Calculations on Sr5Nb4O15 (space group P-3c1) with r²SCAN+rVV10 yield a volume of 13 Å³ per atom. In experiments on it, the volume is 13.30 Å³/atom (293 K, diffraction).
Calculations on eulytine (bismuth orthosilicate) with rev-vdW-DF2 yield a bulk modulus of 66 GPa.
With LDA, we obtain for boron carbide (B$_{4}$C) (space group Cm) (remark: in the model cell's axes, which needn't be the real crystal's) an elastic constant C11 of 516 GPa, an elastic constant C12 of 112 GPa, an elastic constant C13 of 105 GPa, an elastic constant C33 of 578 GPa, an elastic constant C44 of 206 GPa and an elastic constant C66 of 190 GPa.
With AM05, we obtain for CeIn$_{3}$ (space group Pm$\bar{3}$m) an energy of formation of -0.4 eV per atom. When CeIn3 (Pm-3m) is measured, the formation enthalpy is -47.88 kcal/mol (AuCu3 type, 298 K, DTA).
Calculations on gadolinium vanadate (GdVO$_{4}$) (space group I4$_{1}$/amd) with BEEF-vdW yield a spin moment of Gd of 6.86 μB.
Calculations on sinoite (disilicon dinitride oxide) with PBE yield a lattice constant a of 8.962 Å, a lattice constant b of 5.549 Å and a lattice constant c of 4.896 Å. As measured, it has a = 8.872, b = 5.492, c = 4.849 Å (diffraction, on the paper's own axes).
Calculations on Gd3Ga5O12 (space group Ia-3d) (on the r2SCAN structure) with TASK yield a calculated least direct gap of 5.17 eV. Experiment gives it a band gap of 5.7 eV (garnet, 298 K).
With BLYP, we obtain for Ca$_{3}$Cr$_{2}$Si$_{3}$O$_{12}$ (space group Ia$\bar{3}$d) a bulk modulus of 137 GPa. Experimentally, it has a bulk modulus of 162 GPa (uvarovite, powder, isothermal, static compression).
Calculations on aluminum molybdate (Al$_{2}$Mo$_{3}$O$_{12}$) (space group P2$_{1}$/c) with r²SCAN+rVV10 yield a lattice constant a of 15.304 Å, a lattice constant b of 8.938 Å, a lattice constant c of 15.250 Å and a cell angle β of 109.42 degrees.
Calculations on europium(III) tungstate (Eu$_{2}$W$_{3}$O$_{12}$) (space group C2/c) with PBE0 yield a calculated least direct gap of 4.10 eV.
Calculations on ZnAl2O4 spinel (space group Fd-3m) with r²SCAN+D3 yield an isotropic shear modulus of 111 GPa, an isotropic Young's modulus of 283 GPa, an isotropic Poisson's ratio of 0.282, an elastic constant C11 of 310 GPa, an elastic constant C12 of 170 GPa and an elastic constant C13 of 170 GPa. Experiment gives it a shear modulus of 95.1 GPa (gahnite, Voigt-Reuss-Hill average, Brillouin scattering), a Young's modulus of 230 GPa (ceramic), a C11 of 295 GPa (spinel, single crystal, 298 K, Brillouin scattering) and a C12 of 163 GPa (spinel, single crystal, 298 K, Brillouin scattering).
With r²SCAN+D3, we obtain for half-Heusler titanium cobalt antimonide a bulk modulus of 161 GPa.
With r²SCAN+rVV10, we obtain for chalcopyrite manganese germanium diphosphide an energy of formation of -0.3 eV per atom.
With rVV10, we obtain for Ti$_{2}$AlN MAX phase a volume of 13 Å³ per atom.
With PBE0, we obtain for YNiAl$_{2}$ (space group Cmcm) a volume of 18 Å³ per atom.
Calculations on cesium triborate (CsB$_{3}$O$_{5}$) (space group P2$_{1}$2$_{1}$2$_{1}$) with r²SCAN+rVV10 yield a lattice constant a of 6.545 Å, a lattice constant b of 8.540 Å and a lattice constant c of 8.403 Å. As measured, it has a = 6.18, b = 8.48, c = 9.17 Å (diffraction, on the paper's own axes).
Calculations on barium manganite (BaMnO$_{3}$) (space group P6$_{3}$mc) with BLYP (remark: without LO-TO splitting) yield a top optical phonon of 632 cm⁻¹. When it is measured, the highest zone-centre phonon is 663 cm⁻¹ (polycrystal, 300 K, infrared reflectivity).
With HSEsol, we obtain for cubic boron antimonide a calculated least direct gap of 3.68 eV.
Calculations on zinc-blende ZnSe (space group F-43m) with BLYP yield a TO phonon at Γ of 179 cm⁻¹. As measured, ZnSe (F-43m) has a zone-centre TO phonon of 203 cm⁻¹ (zincblende, Raman scattering).
Calculations on rock-salt ferrous oxide (structure from r2SCAN with a Hubbard U correction) with LAK yield a calculated band gap of 0.5 eV.
With optB86b-vdW, we obtain for Sm$_{2}$Ti$_{2}$O$_{5}$S$_{2}$ (space group I4/mmm) an energy of formation of -3.1 eV per atom.
With r2SCAN, we obtain for palladium thiophosphate (Pd$_{3}$P$_{2}$S$_{8}$) (space group P$\bar{3}$m1) a calculated band gap of 1.7 eV. In the lab, it shows an optical gap of 2.2 eV (trigonal, approximate).
With LDA, we obtain for Sb5O7I (space group P21/c) a volume of 18 Å³ per atom. In the lab, Sb5O7I (P21/c) shows a volume of 19.20 Å³/atom (diffraction).
With LDA, we obtain for spinel mercury chromium sulfide (remark: the highest of several) a LO phonon at Γ of 374 cm⁻¹.